Computed values

We ran HISS on Li5NBr2 (010) (No. 71) (6.0 Å film) and found that its computed lowest direct bandgap is 3.417 eV. When a nickel atom occupying a niobium lattice site in rhombohedral perovskite potassium niobium oxide (25% Ni) is calculated with WC (remark: doubtful: the moment doesn't fit the electron count, so bands are partly filled on this k-mesh), the computed largest Eg near the Fermi energy is 1.111 eV and the computed E_gap (HOMO-LUMO) is 0.000 eV. We ran HSE06 on a neutral native gallium interstitial in Sr2Au3Ga6 (No. 157) (33-atom cell, from the pure elements) (remark: doubtful: it includes the strain energy of another functional's geometry) and found that its formation enthalpy is 1.10 eV. We ran r2SCAN on a neutral vacant nitrogen site (site 3 of 8) in ordered Sc0.5In0.125Ga0.375N (No. 156) (48-atom cell) (remark: doubtful: the moment doesn't fit the electron count, so bands are partly filled on this k-mesh) and found that its computed largest Eg near the Fermi energy is 1.072 eV and its computed E_gap (HOMO-LUMO) is 0.000 eV. We ran PBEsol on PuAl4 (100) (No. 74) (4.4 Å film) (remark: not the ground state) and found that its E_vac − EF is 3.66 eV. Measurements on CsPbI3 (Pnma) find a formation enthalpy of -538.9 kJ/mol (solution calorimetry in DMSO). We ran r2SCAN on γ-caesium lead iodide and found that its formation energy is -1.35 eV/atom. We ran r2SCAN on a bismuth atom occupying a tin lattice site in ScPt9Sn2 (No. 123) (1 in 4) and found that its ΔE_sub is 1.60 eV. When an iron atom occupying a ruthenium lattice site in RuCuAl (No. 216) (1 in 8) is calculated with N12 (remark: doubtful: the moment doesn't fit the electron count, so bands are partly filled on this k-mesh), the net μ_spin per cell is 1.439 Bohr magnetons and the largest atomic spin magnetic moment is 2.247 Bohr magnetons. We ran vdW-DF2 on a neutral vacant oxygen site (next to 2 Ti) in Ba3Ti2MnO9 (No. 164) (45-atom cell) and found that its net μ_spin per cell is 9 Bohr magnetons and its largest atomic spin magnetic moment is 3.418 Bohr magnetons. We ran r²SCAN+rVV10 on neutral aluminum on the titanium site in Ti2TaNi2Al5 (No. 127) (40-atom cell) and found that its mean density of states in a window of roughly ±0.4 eV centred on EF is 0.571 states/eV per atom. We ran HISS on MgZrN2 (100) (No. 62) (9.6 Å film) and found that its computed Eg is 3.28 eV. When a neutral vacant rubidium site (17-fold site) in Rb2ZnAsH (No. 11) (30-atom cell) is calculated with r²SCAN+D4, the net μ_spin per cell is 1 Bohr magnetons and the largest atomic spin magnetic moment is 0.114 Bohr magnetons. We ran r2SCAN on a manganese atom occupying a ruthenium lattice site in CaRuRhC2 (No. 119) (1 in 5) and found that its ΔE_sub is -0.07 eV. When YMoN3 (110) (No. 26) (12.1 Å film) is calculated with LDA, the EA is 4.92 eV. When a chromium atom occupying a manganese lattice site in Yb2MnSe4 (No. 141) (1 in 4) is calculated with SevenNet-l3i5 (machine-learned potential), the ΔE_sub is -0.21 eV. We ran HSE06 on In2Ga2BAs5 (11-20) (No. 160) (6.0 Å film) (remark: doubtful: it includes the strain energy of another functional's geometry) and found that its γ_surf is 0.39 J/m2. When an aluminum atom occupying a platinum lattice site (11-fold site) in LaPt6Ge3Si (No. 187) (1 in 18) is calculated with HSE06, the ΔE_sub is 1.07 eV. When neutral titanium on the cobalt site (site 2 of 2) in TiCo4Al5 (No. 123) (40-atom cell) is calculated with PBEsol, the mean density of states in a window of roughly ±0.4 eV centred on EF is 0.628 states/eV per atom. When a film, in (010) orientation, of Ca2PtP (about 9 Å thick (on the ordered crystal's own axes), with Sr for the outermost Ca) is calculated with PBEsol, the ⟨dNN⟩ is 2.682 Å, the z_max − z_min of the atomic positions is 6.916 Å and the distance from a substituted site to the nearest host atom in the film is 3.000 Å. When L12-ordered AgCu3 (111) (6.4 Å film) is calculated with HSE06 (remark: doubtful: it includes the strain energy of another functional's geometry), the γ_surf is 1.12 J/m2. We ran HSE06 on Sc2ZrPd (110) (No. 123) (9.3 Å film) and found that its mean density of states in a window of roughly ±0.2 eV centred on EF is 0.676 states/eV per atom. When Mn2IrCo2CuAl2 (No. 115) is calculated with PBEsol+DMFT, the maximum PM-phase persistent d-shell moment is 3.486 Bohr magnetons and the largest instantaneous d-shell moment m_inst is 3.655 Bohr magnetons. We ran SCAN on SiN (silicon mononitride) (No. 58) and found that its median energy of optical transitions is 8.399 eV. When MoAlSb (No. 107) is calculated with r²SCAN-L, the mean density of states in a window of roughly ±0.2 eV centred on EF is 0.103 states/eV per atom.